DFT results

crystal & space group & case & functional & result & observed \\
\hline
tetragonal dinickel boride (Ni$_{2}$B) & No. 140 & - & r2SCAN+SOC & DOS within ~0.4 eV of E$_{F}$ 0.619 states/eV per atom & - \\
tetragonal Yb$_{2}$CdS$_{4}$ & No. 141 & neutral Va$_{Cd}$, periodic cell with 28 atoms & HSE06 & DOS within ~0.4 eV of E$_{F}$ 0.668 states/eV per atom & - \\
trigonal Y$_{2}$Cu$_{2}$GeSn & No. 156 & neutral Va$_{Sn}$, periodic cell with 24 atoms & LDA & DOS within ~0.4 eV of E$_{F}$ 0.391 states/eV per atom & - \\
rhombohedral RhBiS$_{2}$ & No. 166 & O$_{S}$, 1/14 substitution & r2SCAN & DOS within ~0.4 eV of E$_{F}$ 0.192 states/eV per atom & - \\
monoclinic Ba$_{2}$CaIn$_{2}$Sb$_{4}$ & No. 12 & neutral Va$_{Sb}$ (7-fold site), periodic cell with 36 atoms & r2SCAN & DOS within ~0.4 eV of E$_{F}$ 0.211 states/eV per atom & - \\
orthorhombic ZrCuAgSi$_{2}$ & No. 22 & - & r2SCAN & DOS within ~0.4 eV of E$_{F}$ 0.262 states/eV per atom; mixing energy relative to ZrCu$_{2}$Si$_{2}$ and ZrAg$_{2}$Si$_{2}$ in the I4/mmm structure 39.48 meV per atom & - \\
L12 Fe$_{3}$Ge & - & - & PBEsol & DOS within ~0.4 eV of E$_{F}$ 0.932 states/eV per atom; spin polarization near E$_{F}$ -52.18 %; maximum local spin moment 2.120 μB & ordered moment 2.2 μB (for Fe, by magnetisation measurements) \\
IrAg2NiAl4 & Fmm2 & - & r2SCAN & DOS within ~0.4 eV of E$_{F}$ 0.266 states/eV per atom & - \\
Zr2C & P-3m1 & Ti substituting for Zr, 25% Ti & HSEsol & DOS within ~0.4 eV of E$_{F}$ 0.512 states/eV per atom & - \\
tetragonal TaVW$_{4}$ & No. 123 & - & r2SCAN & DOS within ~0.4 eV of E$_{F}$ 0.483 states/eV per atom & - \\
trigonal Hf$_{10}$Ge$_{7}$ & No. 162 & - & PBEsol & DOS within ~0.4 eV of E$_{F}$ 0.540 states/eV per atom & - \\
tetragonal Ba$_{2}$SrInO & No. 123 & Zr$_{Ba}$, 1/12 substitution & r2SCAN+SOC & DOS within ~0.4 eV of E$_{F}$ 0.547 states/eV per atom & - \\